Computed values

Q: What does r2SCAN meta-GGA give for NaSr6In2O6 (space group I4/mmm)?
A: The net magnetic moment μ is 0.00 μ_B/atom.

Task: estimate the Boltzmann equation in the hybrid HSE06 result for CuPd3O4 (space group Pmna) (temperature: 300) (remark: without scattering by spins).
Answer: orientation-averaged phonon thermal conductivity at 300 K calculated with the HSE06 hybrid functional 73.9 W/(m·K), lowest directional lattice thermal conductivity at 300 K from the Boltzmann transport equation with HSE06 67.00 W/(m·K) and ratio of maximum to minimum directional lattice thermal conductivity at 300 K from the Boltzmann transport equation with HSE06 1.16

Q: What does r²SCAN+rVV10 give for RbCuSe (space group P-6m2)?
A: The rigidity modulus is 25 GPa and the Young modulus is 63 GPa.

When GeTe (R3m) is measured, the formation enthalpy is -0.169 eV/atom (298 K).
Q: What does r2SCAN meta-GGA give for rhombohedral germanium telluride?
A: The formation energy per atom is -0.03 eV/atom.

Task: estimate the r2SCAN meta-GGA result for a CsHgScTe3(010) slab (space group Cmcm).
Answer: surface formation energy 0.22 J m⁻²

In the lab, CuScO2 (phase not stated) shows a band gap of 3.5 eV.
Task: estimate the HSE06 hybrid DFT result for copper scandium oxide (space group P2/c).
Answer: theoretical band gap 2.95 eV

Task: estimate the r2SCAN meta-GGA result for sternbergite (AgFe2S3) (space group Cmce).
Answer: formation energy per atom -0.50 eV/atom

Task: estimate the r²SCAN+rVV10 result for RbTlIn2Se4 (space group I422).
Answer: rigidity modulus 17 GPa and Young modulus 42 GPa

Q: What does r²SCAN+U give for Ca5Co2Sc2O12 (space group C2)?
A: The rigidity modulus is 66 GPa and the Young modulus is 167 GPa.

Q: What does r²SCAN+rVV10 give for a Ba2SbBr(100) slab (space group Fd-3m)?
A: The ionization potential is 3.43 eV.

Q: What does r²SCAN+rVV10 give for LiPtHg (space group F-43m)?
A: The formation energy per atom is -0.14 eV/atom.

Q: What does the bands' velocities (r²SCAN, with PBEsol's spin-orbit correction) give for ordered Hf0.5Zr0.5N (space group P63/mmc) (spin-orbit: if heavy)?
A: The unscreened free-carrier plasma energy (r2SCAN meta-GGA, any SOC correction included) is 1.68 eV.

Q: What does rev-vdW-DF2 give for Hg5S4O14 (space group P-1)?
A: The formation energy per atom is -0.99 eV/atom.

Task: estimate the a fit to the RPA's screening (on r²SCAN's bands) result for zirconium vanadate (space group C2/c).
Answer: inverse screening length 1.12 Å⁻¹

Q: What does r²SCAN with independent particles and HSE06's gap, at 589 nm give for Hf2TiNb3O9N3 (space group P21) (gap: HSE06, wavelength: 589, thickness: 500)?
A: The sub-direct-gap refractive index n(589 nm) is 2.62 and the optical birefringence at λ = 589 nm (provided ħω is below the direct bandgap) is 0.148.

Q: What does r2SCAN meta-GGA give for BaBi6O (space group P-3m1)?
A: The net magnetic moment μ is 0.00 μ_B/atom.

Q: What does r²SCAN+rVV10 give for Mg2HgCdSe4 (space group I-42m)?
A: The V/N is 27.3 Å^3/atom.

Task: estimate the r²SCAN with the coupling to phonons result for YO (space group R-3m).
Answer: r2SCAN electronic specific heat coefficient γ, including any spin-orbit correction 0.93 mJ/(mol K²)

Measurements on SrAlH5 (Pbcm) find a volume of 10.49 Å³/atom (diffraction).
Q: What does r²SCAN+rVV10 give for SrAlH5 (space group P212121)?
A: The V/N is 10.3 Å^3/atom.

Q: What does r2SCAN meta-GGA give for Be2NiO3 (space group P42/mmc)?
A: The ρ is 4.45 g/cm^3 and the atomisation energy per atom is 5.77 eV/atom.

Q: What does r2SCAN meta-GGA give for Sr21Nd6O26 (space group I4/mmm)?
A: The ρ is 5.67 g/cm^3, the formation energy with respect to competing phases is 68 meV per atom and the DOS at EF is 0.18 per eV per atom.

Task: estimate the r²SCAN+rVV10 result for the (10-1) surface plane of (NO)(B2F7) (space group P21).
Answer: surface formation energy 0.10 J m⁻²

Task: estimate the G0W0 with spin-orbit coupling result for Tl2Sb2O(PO4)2 (space group Cm).
Answer: theoretical band gap 5.09 eV

Task: estimate the r2SCAN meta-GGA result for Ru4ZnSi3 (space group P4/nbm) (no spin).
Answer: formation energy per atom -0.55 eV/atom